Simulation summary

At the r²SCAN level, Ti7O10 (space group C2/m, no. 12) shows a ρ_calc of 4.73 g/cm³, a cohesive energy (E_coh) of 6.70 eV/atom and a D(E_F) of 0.405 per eV per atom.
According to r²SCAN+rVV10, K3Ta3Si2O13 (space group P-62m, no. 189) has a magnetization M of 0.00 μB per atom.
At the r²SCAN level, UOs2P2 (space group I4/mmm, no. 139) shows a ΔE_f of -0.67 eV/atom.
According to HSEsol, Sr2CdP2 (space group Cmc21, no. 36) has a volume of 26.2 A^3/atom.
At the r²SCAN level, D022 vanadium trialuminide shows a G of 111 GPa and a Young's modulus of 260 GPa.
At the r²SCAN+U+rVV10 level, Na3Cu2V3F22 (space group P-1, no. 2) shows a ρ_calc of 3.40 g/cm³ and a ΔE vs. competing phases of 26 meV per atom.
At the PBE level, barium hydroxide (space group P212121, no. 19) shows a volume of 13.1 A^3/atom. When Ba(OH)2 (P21/c) is measured, the volume is 12.65 Å³/atom (10 K, diffraction).
According to DD-r²SCANH with spin-orbit coupling, wurtz-stannite Li2CdSiS4 has a lowest direct band-to-band transition energy minus band gap in DD-r2SCANH of 0.04 eV.